| formula | space group | case | functional | remark | result | expt. |
|---|---|---|---|---|---|---|
| ZnTi2O4 | Cmcm | - | PBEsol+DMFT | - | max. long-lived d moment (PM state) 0.186 Bohr magnetons; largest instantaneous d-shell magnetic moment 1.341 Bohr magnetons; mass enhancement m*/m 1.415 | - |
| Ni2AgAl4 | R3m | - | MACE-MPA-0 (machine-learned potential) | - | lowest optical-branch frequency at the BZ center (negative for an imaginary mode) 48.63 cm^-1 | - |
| TiCo2PtAl2 | Amm2 | - | PBEsol | - | formation energy from the elements -0.7 eV per atom | - |
| WMg6 | Fm-3m | - | optB88-vdW | - | formation energy from the elements 0.3 eV per atom | - |
| Zr3PtNiAgAl3 | P-6 | - | HSE06 | - | lowest optical-branch frequency at the BZ center (negative for an imaginary mode) 99.20 cm^-1 | - |
| Pt2NiCo3 | C2/m | - | PET-OMat-S (machine-learned potential) | - | Voigt–Reuss–Hill shear modulus 95.26 GPa; Hill Young's modulus EH 243.9 GPa; Poisson's ratio (Hill) 0.280; vL (polycrystal) 4.779 km s⁻¹; S-wave velocity of the polycrystalline material 2.642 km s⁻¹; Debye temperature (elastic) 375.8 K | - |
| C24H20O4 | P21/c | at 2 GPa | r2SCAN+D3(BJ) | - | volume per atom 8 A^3/atom | C24H20O4 (P21/c) at ambient pressure: volume 9.59 Å³/atom (270 K, diffraction) |
| C2H12Ga2N2 | P21/c | - | rVV10 | - | CBM effective mass 1.00 m₀ | - |
| Hf3ZrN2Te2 | P3m1 | - | HSE06 | - | volume per atom 17 A^3/atom | - |
| La2CrAlO6 | P4/mmm | - | HSE06 | not the ground state | Voigt–Reuss–Hill shear modulus 134.3 GPa; Hill Young's modulus EH 331.8 GPa; C11 390.0 GPa; C12 124.1 GPa; C13 114.1 GPa; C33 399.1 GPa | - |
| Zr2NbGe2 | P4/mbm | - | AM05 | doubtful: it includes the strain energy of another functional's geometry | formation energy from the elements -0.8 eV per atom | - |
| TiSn3S7Te | P3m1 | - | r2SCAN+rVV10 | - | lattice parameter a 3.653 Å; lattice parameter c 24.20 Å; volumetric mass density 4.489 g/cc; ⟨dNN⟩ 2.573 Å | - |
| ZrGeO4 (zirconium germanate) | P4/nbm | -1% biaxial strain in the (001) plane | r2SCAN | - | CBM effective mass 1.12 m₀ | - |
| ordered Cd0.625Mg0.375S0.875Te0.125 | Cm | - | PBEsol | - | computed band-gap energy 1.4 eV | - |
| CsIn4I5 | R-3m | - | r2SCAN | - | CBM effective mass 0.41 m₀ | - |
| TaCr8 | I4/mmm | - | PBEsol | - | density of states within about 0.2 eV of the Fermi energy 0.626 states/eV per atom | - |
| Mn2CrIr2CuGa2 | P-4m2 | - | PBEsol | doubtful | density of states within about 0.2 eV of the Fermi energy 0.558 states/eV per atom; spin polarization near the Fermi level 34.54 %; max. atomic spin moment ms 2.988 Bohr magnetons | - |
| ordered Hg0.8Zn0.2Se0.2Te0.8 | R3m | -1% uniaxial strain along [0001] | GAM | - | stress along the uniaxial loading direction (positive for tension) -0.452 GPa | - |
| Nb6C5P | P-31m | - | SevenNet-0 (machine-learned potential) | - | formation energy from the elements -0.4 eV per atom | - |
| C4H4N8 | P21/c | at 6 GPa | HISS | - | CBM effective mass 1.22 m₀ | - |
| V7Ge | Pm-3 | - | PET-OMat-S (machine-learned potential) | without LO-TO splitting | maximum zone-center phonon frequency (no LO-TO splitting) 300 cm^-1 | - |
| Hf3V2C3N2 | I4/mmm | - | r2SCAN | - | formation energy from the elements -1.2 eV per atom | - |
| Sr2CuF6 | Cmce | - | PBEsol | - | magnetization M 0.1 μB per atom | - |
| KAu2P | I-42d | +0.75% biaxial strain in the (001) plane | PBEsol | - | CBM effective mass 0.12 m₀ | - |
| Y2WMoGe2C | Cm | -1.5% uniaxial strain along [001] | r2SCAN | - | computed band-gap energy 0.0 eV | - |
| ordered Ga0.625Al0.375Te0.375Se0.625 | P3m1 | - | HSE06+D3 | - | computed minimum direct band gap 1.265 eV; hole effective mass mh* harmonically averaged over directions 0.288 m₀ | - |
| SiH3Br (silyl bromide) | Cmc21 | - | MACE-MPA-0+D3(BJ) (machine-learned potential) | without LO-TO splitting | maximum zone-center phonon frequency (no LO-TO splitting) 2197 cm^-1 | - |
| Ni7Cu2 | P-62m | - | PBEsol | - | density of states within about 0.2 eV of the Fermi energy 1.625 states/eV per atom; spin polarization near the Fermi level -75.80 %; Voigt–Reuss–Hill shear modulus 64.99 GPa; Hill Young's modulus EH 176.8 GPa; C11 335.2 GPa; C12 178.8 GPa | - |
| AgCu2 | Cmcm | - | HSE06 | without LO-TO splitting | maximum zone-center phonon frequency (no LO-TO splitting) 196 cm^-1 | - |
| Nb4Ni3 | P6/mmm | - | SOGGA | - | volume per atom 14 A^3/atom | - |
| KNp2Te6 | Immm | - | LDA | doubtful: the k-mesh, or the interpolation on it, may be too coarse | magnetization M 0.7 μB per atom | - |
| MnVB6 | Cm | - | MACE-MPA-0 (machine-learned potential) | - | formation energy from the elements -0.4 eV per atom | - |